## ordered InSe0.5S0.5 (P-3m1)
revPBE+D3(BJ) results
volume: 27.3 Å³/atom

## C2SiW (P6_3mc), neutral C-site vacancy (V_C) (next to 1 Si and 3 W), 32-atom host supercell
SCAN results
DOS within ~0.4 eV of EF: 0.377 states/eV per atom

## Ta4NbVN6 (P3)
r2SCAN results
enthalpy of formation: -1.33 eV/atom

## M'-YTaO4 (P2/c), neutral Ta vacancy, 24-atom cell, from the pure elements
SevenNet-l3i5 (machine-learned potential) results
E_form: 17.11 eV

## beta-trisilicon tetranitride, (0001) facet, 7.3-Å-thick slab
PBEsol results
calculated smallest valence-to-conduction band gap at the same k-point: 1.902 eV
experimental value: bulk Si3N4 (Fd-3m): band gap 4.85 eV (powder, soft X-ray emission and absorption)

## CdCl2-type CoCl2 (R-3m), sheet, 4 layers
rev-vdW-DF2 results
avg. NN distance rNN: 2.415 Å
thickness between the outermost atoms: 19.97 Å
mean interlayer distance: 5.759 Å

## PtSSe5Sn2 (Cm), isolated sheet, 1 monolayer
PBE results
remark: doubtful
EA: 4.59 eV

## vanadium nickel silicide VNiSi (F-43m), (110) facet, 7.8-Å-thick slab
r2SCAN results
remark: doubtful
DOS within ~0.2 eV of EF: 0.505 states/eV per atom
degree of spin polarisation around EF: 69.44 %

## indium aluminum sulfide InAlS3 (P6_3/mmc), (10-10) facet, 13.5-Å-thick slab
PBEsol results
VBM depth below vacuum: 5.45 eV

## ordered In0.5Al0.5Sb (R3m)
HSE06 results
calculated widest band gap in the vicinity of the Fermi level: 1.309 eV
calculated HOMO-LUMO gap: 1.309 eV

## bcc elemental tantalum, (110) facet, 21.1-Å-thick slab
PBE results
workfunction: 4.73 eV
experimental value: work function 4.8 eV (bcc, single crystal, (110) face, thermionic emission)

## CGe5Si6 (P3m1), As incorporated on the Ge sublattice (As_Ge) (site 1 of 5), 1 of 15 replaced
PBEsol results
DOS within ~0.4 eV of EF: 0.118 states/eV per atom

## ordered Cd0.5Zn0.5S (P3m1), (11-20) facet, 4.0-Å-thick slab
AM05 results
remark: doubtful: it includes the strain energy of another functional's geometry
surface energy: 0.31 J/m^2

## ordered Cd0.5Zn0.5SnO3 (R3), In incorporated on the Sn sublattice (In_Sn) (site 1 of 2), 1 of 8 replaced
PBEsol results
lattice parameter along the a axis: 5.417 Å
lattice parameter c: 14.36 Å
mean distance between the dopant and its 6 nearest neighbours: 2.180 Å
change in cell volume per atom: 0.205 %

## α-dilithium oxide, (111) facet, 13.2-Å-thick slab
PBEsol results
remark: doubtful: it includes the strain energy of another functional's geometry
surface energy: 0.61 J/m^2

## zinc tin trioxide (C2/m)
PBEsol results
minimum nearest-neighbour distance: 1.910 Å

## PbSSnTe (R3m)
PBE results
remark: doubtful: the gap is so narrow that the bands may be inverted
hole conductivity effective mass (directional harmonic mean): 0.101 m₀

## zirconium tin selenide ZrSnSe4 (P2/m), isolated sheet, N = 2 layers
PBE+D3(BJ) results
energy of cleavage: 0.42 J/m^2

## CdZn3O4 (P3m1), N substituting for O (site 1 of 4), 25% N
PBEsol+D3(BJ) results
remark: doubtful
net magnetic moment of the simulation cell (spin only): 0.263 Bohr magnetons
largest local spin magnetic moment μ_spin: 0.174 Bohr magnetons

## cobalt nickel silicide CoNiSi4 (P4/mmm), (101) facet, 9.2-Å-thick slab
PBEsol results
surface energy: 1.51 J/m^2

## Ag (Fm-3m), (001) surface, 18.2 Å film
SCC-DFTB (tight binding) results
DOS within ~0.2 eV of EF: 0.325 states/eV per atom

## double perovskite MoO6Sr2Zn (I4/m), neutral Sr-site vacancy (V_Sr), 30-atom host supercell
PBEsol results
remark: doubtful: the moment doesn't fit the electron count, so bands are partly filled on this k-mesh
net magnetic moment of the simulation cell (spin only): 1.738 Bohr magnetons
largest local spin magnetic moment μ_spin: 0.256 Bohr magnetons

## CaMg2 intermetallic, thin film exposing the (10-10) face, around 11 Å in thickness
PBEsol results
remark: doubtful
DOS within ~0.2 eV of EF: 0.842 states/eV per atom

## C3Si5 (R3m), (11-20) facet, 6.4-Å-thick slab
PBE results
calculated band gap Eg: 0.00 eV

## STaTe (R3m), isolated sheet, N = 3 layers
LDA results
energy of cleavage: 0.28 J/m^2

## MnP-type PdSn, (001) facet, 12.6-Å-thick slab
PBEsol results
surface energy: 1.17 J/m^2

## BaSn intermetallic (Cmcm), (001) facet, 11.8-Å-thick slab
PBE results
DOS within ~0.2 eV of EF: 0.677 states/eV per atom

## hafnium tantalum nitride HfTaN2 (P-6m2), (11-20) facet, 7.6-Å-thick slab
vdW-DF2 results
DOS within ~0.2 eV of EF: 0.558 states/eV per atom

## eta-AuSn4 (Ccce), (001) facet, 13.0-Å-thick slab
PBEsol results
avg. NN distance rNN: 2.778 Å
slab thickness between the outermost nuclei: 11.68 Å
minimum nearest-neighbour distance: 2.697 Å

## rhombohedral CsGeBr3 (R3m), neutral Br interstitial, 35-atom cell, from the pure elements
PET-OMAD-S (machine-learned potential) results
E_form: -0.15 eV

## InN (F-43m), (110) surface, 10.6 Å film
PBEsol results
VBM depth below vacuum: 5.28 eV

## HfWN2 (P-6m2), (11-20) surface, 4.4 Å film
PBEsol results
workfunction: 4.06 eV